Within HSE12, AgLu3O6 [P-1] is found to have a bulk modulus of 164 GPa. Within PBEsol, InTi2Mo [P4/mmm] is found to have a bulk modulus of 140 GPa. Al2TlMn [I4/mmm] was studied in HSE06 (remark: not the ground state), where its bulk modulus equals 57 GPa. InAl4CuO8 [R3m] was studied in HSEsol, where its bulk modulus equals 199 GPa. Within HSE06, RuCuCaGe2 [I-4m2] is found to have a bulk modulus of 98 GPa. Experiment gives MgSO4 (Cmcm) a bulk modulus of 64.11 GPa (neutron powder diffraction to 6.4 GPa at room temperature). α-anhydrous magnesium sulfate was studied in PET-OMAD-S (machine-learned potential), where its bulk modulus equals 70 GPa. Ag2TlNaTe2 [P-3m1] was studied in PET-OMAD-S (machine-learned potential), where its bulk modulus equals 32 GPa. Ca2Pt3Zn [R-3m] was studied in HSE06, where its bulk modulus equals 116 GPa. When NiAl (Pm-3m) is measured, the bulk modulus is 158 GPa. Within PET-OMAD-S (machine-learned potential), nickel monoaluminide [C2/m] is found to have a bulk modulus of 153 GPa. InScN2 [I4_1/amd] was studied in PBEsol, where its bulk modulus equals 195 GPa. Within PBEsol, MnCaTe2O8 [C2/m] is found to have a bulk modulus of 67 GPa. BSi2P [I-42d] was studied in r2SCAN, where its bulk modulus equals 126 GPa. SrCu2Te2 [I4/mmm] was studied in HSE12s+SOC (remark: doubtful: the cell is unstable against strain in DFT), where its bulk modulus equals 47 GPa. Within HSE06, ZnNiRuZr [F-43m] is found to have a bulk modulus of 175 GPa. AgAu3Cs4 [Pmm2] was studied in PBEsol, where its bulk modulus equals 14 GPa. In the lab, BaMoO4 (scheelite, I41/a) shows a bulk modulus of 56 GPa (high-pressure synchrotron powder X-ray diffraction). Within r2SCAN, barium molybdate(VI) [P2_1/m] is found to have a bulk modulus of 37 GPa. Within SevenNet-0 (machine-learned potential), AlAg2YGd2 [I4mm] is found to have a bulk modulus of 61 GPa. Pt4ScY3 [P4/mmm] was studied in PET-OMat-S (machine-learned potential), where its bulk modulus equals 115 GPa. PtIrW2 [P4/mmm] was studied in PET-OMat-S (machine-learned potential), where its bulk modulus equals 299 GPa. InCdRh2 [P4/mmm] was studied in PBEsol, where its bulk modulus equals 169 GPa. Within PET-MAD-S 1.6 (machine-learned potential), AlHg2AgSe2S2 [Cm] is found to have a bulk modulus of 41 GPa. AlGaZn4 [Pmmm] was studied in PBEsol, where its bulk modulus equals 82 GPa. ZnPbSSe [P6_3mc] was studied in LDA, where its bulk modulus equals 48 GPa. Within PBEsol, CrMoV2 [F-43m] is found to have a bulk modulus of 239 GPa. SnSc4O8 [C2/m] was studied in rigid-ion Morse (force field) (remark: doubtful: it relaxed to a cell whose proportions differ from the given one's by over 8%), where its bulk modulus equals 129 GPa. Within HISS, Li2K2SeTe [P4mm] is found to have a bulk modulus of 24 GPa. Gd3Cu2AgO6 [C2/m] was studied in PBEsol, where its bulk modulus equals 119 GPa. Ru3MoSi4 [R3] was studied in HSE06, where its bulk modulus equals 237 GPa. Within PBEsol, Ga2Cu2HfMg [P-3m1] is found to have a bulk modulus of 92 GPa. Measurements on FeSi (Pm-3m) find a bulk modulus of 225 GPa (powder, experimental equation of state to 67 GPa). FeSi [Pm-3m] was studied in PBEsol, where its bulk modulus equals 260 GPa. Within PBEsol, SnCSi3 [Cm] is found to have a bulk modulus of 100 GPa. Within PBEsol, Au3AgCa8 [P422] is found to have a bulk modulus of 37 GPa.